Calculated properties

LaYPd2In4 [Amm2, #38], (010) facet, 6.8 Å film / r2SCAN / electronic density of states near the Fermi level (within about 0.2 eV): 0.666 states/eV per atom
MgYAu2Zn2 [P-3m1, #164], (11-20) facet, 8.9 Å film / r2SCAN / workfunction: 4.19 eV
Pb4CdS3Se2 [R3m] / HSE06 / mean atomic volume: 26.3 Å³ per atom
V2Te [P4/nmm, #129], sulfur dopant on a tellurium site (S_Te), 1 in 8 / r²SCAN+D3(BJ) / unit-cell edge length a: 3.187 Å / c: 10.39 Å / average distance from the dopant site to its 9 nearest neighbors: 2.768 Å / relative change in volume per atom: -1.316 %
fluorite-type PtSn2 [Fm-3m, #225], lead dopant on a tin site (PbSn), 1 in 16 / r²SCAN+SOC (remark: doubtful: it includes the strain energy of another functional's geometry) / ΔE_sub: 0.45 eV
CrTa2NbC4 [R3m, #160] / HSE06 / electronic density of states near the Fermi level (within about 0.4 eV): 0.229 states/eV per atom / spin polarisation near the Fermi level: -8.22 % / highest spin moment of any atom: 2.502 μB
Sr2VN3 [C2/c, #15], (001) facet, 18.3 Å film / HISS+SOC / calculated energy band gap: 3.13 eV
Y4P3Se [I4/mmm, #139], hafnium dopant on an yttrium site (HfY) (next to 5 P and 1 Se), 1 in 16 / r²SCAN+SOC / electronic density of states near the Fermi level (within about 0.4 eV): 0.244 states/eV per atom
TeSe2 [C2/m, #12], two-dimensional structure, 4 layers / r²SCAN+D3(BJ) / hole eff. mass (directional harmonic avg.): 0.217 m0
In3AlP2SbAs [Cm, #8] / PBEsol / G_H: 29.06 GPa / Hill Young's modulus E_H: 75.09 GPa / maximum zone-centre phonon frequency ω_max of the modelled cell: 372.5 cm^-1 / mixing energy relative to In3AlP2As2 and In3AlP2Sb2 in the Cmm2 structure: 8.582 meV per atom / VRH Poisson's ratio: 0.292 / calculated Vickers hardness (empirical relation): 4.388 GPa
Ta2Re2W3 [Cm, #8] / HSE06 / electronic density of states near the Fermi level (within about 0.4 eV): 0.361 states/eV per atom / mixing energy relative to Ta2W5 and Ta2Re5 in the C2/m structure: -71.86 meV per atom
HfNb3CN2 [C2, #5], antimony dopant on a niobium site (SbNb) (site 3 of 3), 1 in 15 / r²SCAN+SOC (remark: doubtful: it includes the strain energy of another functional's geometry) / ΔE_sub: 4.81 eV
Hf2VN3 [P-3m1, #164], tungsten dopant on a vanadium site (W_V), 1 in 4 / MS-PBEl (remark: doubtful: it includes the strain energy of another functional's geometry) / ΔE_sub: 2.36 eV
Ta7NbC4 [P3m1, #156], neutral niobium self-interstitial (Nb_i), 48-atom cell, from the pure elements / r2SCAN / formation energy E_f: 8.31 eV
K2TlBr3 [Immm] / PBEsol / lowest q = 0 optical phonon frequency ν_opt (minus sign if imaginary): 37.30 cm^-1 / average ε_∞: 3.367 / mean long-wavelength refractive index: 1.835
Ta2Au [Fmmm, #69] / HSE03 / electronic density of states near the Fermi level (within about 0.4 eV): 0.562 states/eV per atom
BaCuGe3 [Fmm2, #42] / r2SCAN / unit-cell edge length a: 6.424 Å / b: 6.464 Å / c: 10.21 Å / mass density: 6.562 g/cm3 / mean distance to the closest neighbouring atom: 2.709 Å / mean separation ⟨d⟩ between barium and its 18 closest neighbors: 3.488 Å
α-Al2O3 [R-3c, #167], platinum dopant on an aluminum site (PtAl), 1 in 16 / mBJ / net μ_spin per cell: 1 μB / highest spin moment of any atom: 0.618 μB
Cs2PtNiH6 [P-3m1, #164] / HSEsol+SOC / calculated energy band gap: 0.37 eV
CsCl-type FeAl / vdW-DF-cx / electronic density of states near the Fermi level (within about 0.4 eV): 1.167 states/eV per atom / spin polarisation near the Fermi level: -56.44 % / highest spin moment of any atom: 0.699 μB [lab value: ordered moment = 0 μB (for Fe)]
Ga6Se5S [P3m1] / PBE0 / calculated widest band gap in the vicinity of the Fermi level: 2.494 eV / calculated ε(lowest unoccupied) − ε(highest occupied): 2.494 eV
Sr2Au2PAs [P-6m2], neutral P-on-As antisite, 24-atom cell, from the pure elements / PBEsol / formation energy E_f: -0.12 eV
V2CrRh5 [Amm2, #38] / SevenNet-l3i5 (machine-learned potential) (remark: not the ground state) / ΔE_f: -0.31 eV atom⁻¹
Sr2Ti2Bi2OF2 [I4/mmm, #139], (100) facet, 8.1 Å film / PET-OMat-S (machine-learned potential) / surface energy σ: 0.69 J m⁻²